First-principles data

## hcp Co, under biaxial strain of +1.2% in the (0001) plane
LDA results
calculated Eg: 0.0 eV
observed: unstrained Co (P63/mmc): band gap 0 eV (a metal, no gap)

## α-Zn3P2 (P42/nmc), +0.8% biaxial strain in the (001) plane
PBE+D3(BJ) results
calculated Eg: 0.2 eV
observed: unstrained Zn3P2 (P42/nmc): band gap 1.5 eV